Calculated properties

Task: estimate the PBEsol result for 4H-silicon carbide (starting from the P63mc structure).
Answer: energy relative to the P3m1 structure -1.20 meV/atom

Q: What does PBE give for V5Ge3 in I4/mcm?
A: The volume is 13.9 Å³/atom.
Experimentally, V5Ge3 (P63/mcm) has a volume of 14.23 Å³/atom (diffraction).

Task: estimate the SevenNet-0 (machine-learned potential) result for Zr2Nb4C3N3 in P3m1 (-1.2% biaxial strain in the (10-10) plane).
Answer: volume 11.5 Å³/atom

Q: What does PBEsol give for Ti3SeS2 in Cm (-1.6% uniaxial strain along [100])?
A: The lattice constant a is 8.487 Å, the lattice constant b is 3.292 Å, the lattice constant c is 6.519 Å, the density is 5.327 g/cm³, the mean distance to the nearest neighbour is 2.447 Å and the shortest distance from S to its first shell of neighbours is 2.427 Å.

Q: What does PBE0@PBE give for zinc-blende Si$_{0.5}$Ge$_{0.5}$ (under biaxial strain of +0.75% in the (001) plane)?
A: The theoretical smallest direct gap is 2.997 eV.

Task: estimate the HSE06@PBE result for a sheet of Sb2SSeTe (+3% biaxial strain in its plane) (remark: doubtful).
Answer: ionization energy 5.48 eV

Q: What does r2SCAN give for wurtzite indium phosphide (remark: without LO-TO splitting)?
A: The highest zone-center phonon frequency is 332 cm-1.
In the lab, InP (zinc blende (B3), F-43m) shows a highest zone-centre phonon of 306.9 cm⁻¹ (confocal micro-Raman).

Task: estimate the PET-OMAD-S (machine-learned potential) result for B$_2$Al$_5$As$_5$Sb$_2$ in R3m (remark: without LO-TO splitting).
Answer: highest zone-center phonon frequency 597 cm-1

Q: What does PBEsol give for Bi$_6$YNa in P4/mmm (+0.75% uniaxial strain parallel to [001])?
A: The density of states within about 0.2 eV of the Fermi level is 0.481 states/eV per atom, the energy relative to the unstrained cell is 0.051 meV/atom and the uniaxial stress, positive in tension is 0.144 GPa.

Task: estimate the LDA result for a freestanding sheet of GaSe (gallium selenide).
Answer: electron affinity 3.87 eV

Task: estimate the PBEsol result for Ga2NP in Cm (+2% uniaxial strain along [100], other dimensions held).
Answer: density of states within about 0.4 eV of the Fermi level 0.026 states/eV per atom, energy relative to the unstrained cell 3.773 meV/atom and uniaxial stress, positive in tension 3.996 GPa

Q: What does optB88-vdW give for Co$_2$RhIr in Cm (+1% uniaxial strain parallel to [010])?
A: The density of states within about 0.2 eV of the Fermi level is 1.460 states/eV per atom, the mean Fermi velocity is 3.098 10⁵ m/s, the spin polarisation near the Fermi level is -6.13 % and the largest spin moment on one atom is 1.087 μB.